Simulation summary

At the MACE-MPA-0 (machine-learned potential) level, CdZn3Mg2O6 in Cm, no. 8 shows an enthalpy of formation of -1.88 eV per atom.
At the HSE06@PBE level, a (11-20) slab of wurtzite GaSb (6.5 Å slab) shows a computed smallest valence-to-conduction band gap at the same k-point of 1.433 eV. In the lab, GaSb (P63mc) shows a band gap of 0.84 eV (nanostructure, monochromated valence EELS onset).
According to DFT (PBEsol), a (100) slab of D023 Al3Zr in I4/mmm, no. 139 (4.0 Å slab) has a mean NN distance of 2.723 Å, a slab thickness between the outermost nuclei of 2.980 Å and a min. internuclear distance of 2.602 Å.
According to HSE06@PBE, the (11-20) surface of Cd2ZnSTe2 in P3m1 (8.6 Å film) has an electron affinity χ of 3.62 eV.
According to DFT (PBE), a (001) slab of MnS2 in Pa-3, no. 205 (11.0 Å slab) has a density of electronic states g(E) within roughly 0.2 eV on either side of the Fermi level of 0.473 states/eV per atom, a degree of spin polarisation around E_F of -91.05 % and a largest single-site spin moment (m_max) of 2.969 Bohr magnetons.
According to DFT-LDA, Nb2CAl in R-3m has a density of electronic states g(E) within roughly 0.4 eV on either side of the Fermi level of 0.545 states/eV per atom.
At the DFT (PBEsol) level, the (10-10) surface of wurtzite BP in P63mc (8.3 Å film) shows an ionization potential (IP) of 5.12 eV.
According to PBE+D2, titanium at the molybdenum position (6-fold site) in Al2Mo3Nb3C4 in P-3m1, no. 164 (doped with 16.7% titanium) has a density of electronic states g(E) within roughly 0.4 eV on either side of the Fermi level of 0.440 states/eV per atom.
At the rSCAN level, a neutral antimony-on-gold antisite in In2AuSb2 in P-1, no. 2 (30 atoms per supercell, pure elements as reference) (remark: doubtful: it includes the strain energy of another functional's geometry) shows a defect formation energy of 1.29 eV.
According to DFT-LDA, a neutral sulfur-on-mercury antisite (site 1 of 2) in ordered Cd0.6Hg0.4S in R3m, no. 160 (30 atoms per supercell) has a computed largest energy gap near the Fermi level of 0.322 eV and a computed occupied-unoccupied gap of 0.322 eV.
According to r2SCAN+D3(BJ)-ATM, Sn15Os3O14 in Cm, no. 8 has a computed largest energy gap near the Fermi level of 1.969 eV and a computed occupied-unoccupied gap of 1.969 eV.
According to PBE+D3(BJ), the neutral platinum self-interstitial in ordered PtS1.5Te0.5 in P3m1, no. 156 (24 atoms per supercell) has a maximum host-atom displacement of 0.409 Å.
According to DFT (PBEsol), a (11-20) slab of TiLa2MgO6 in R-3, no. 148 (8.4 Å slab) has a mean NN distance of 2.009 Å, a slab thickness between the outermost nuclei of 7.469 Å and a min. internuclear distance of 1.822 Å.
According to r2SCAN meta-GGA, B2 AlCo in Pm-3m, no. 221 has a density of electronic states g(E) within roughly 0.4 eV on either side of the Fermi level of 0.437 states/eV per atom.
At the PBEsol+U level, a neutral F vacancy (site 6 of 8) in Li4Co3OF8 in Cm (48-atom cell) shows a net μ_spin per cell of 26 Bohr magnetons and a largest single-site spin moment (m_max) of 2.719 Bohr magnetons.
At the DFT (PBEsol) level, SnO2 in P3_121, no. 152 shows a cell length a of 5.228 Å, a lattice constant c of 6.254 Å, a ρ_calc of 5.072 g/cc, a mean NN distance of 1.956 Å and a min. internuclear distance of 1.956 Å. As measured, SnO2 (cassiterite, P42/mnm) has a density of 6.99 g/cm³ (gem-quality mineral).
According to DFT (PBE), a (100) slab of AlNiLaSb in Pmn2_1, no. 31 (8.5 Å slab) has a mean NN distance of 2.626 Å, a slab thickness between the outermost nuclei of 6.657 Å and a min. internuclear distance of 2.417 Å.
At the MACE-MPA-0 (machine-learned potential) level, Mg substituting for Al (site 1 of 3) in GaAl3N4 in Pm (1 in 12) shows a substitutional energy of 1.77 eV.
According to PBE+D4, a (100) slab of AlCu3 in Pmmn, no. 59 (8.5 Å slab) has a vacuum work function of 4.76 eV.
According to r2SCAN meta-GGA, Fe9CoPt2 in P2/m has a density of electronic states g(E) within roughly 0.4 eV on either side of the Fermi level of 0.533 states/eV per atom, a degree of spin polarisation around E_F of -50.18 % and a largest single-site spin moment (m_max) of 3.105 Bohr magnetons.
According to DFT (PBE), a (11-20) slab of AgCo in P-6m2, no. 187 (6.8 Å slab) has a net spin moment of 0.85 μB/atom.
At the HSE06+D3(BJ) level, a 2D sheet of Sn2GeSe6 in C2/m, no. 12 (N = 2 layers) shows an electron affinity χ of 5.41 eV.
At the r2SCAN meta-GGA level, the (11-20) surface of Si2CGe in R3m (8.4 Å film) (remark: doubtful: the cells may differ in a second way, such as a distortion that only some of them made, so their differences needn't come from the stated change) shows a surface energy σ of 0.67 J/m².
According to DFT (PBEsol), gallium at the mercury position in HgCuBa2S4 in P4/mmm, no. 123 (site fraction 1/4) has a density of electronic states g(E) within roughly 0.4 eV on either side of the Fermi level of 0.108 states/eV per atom.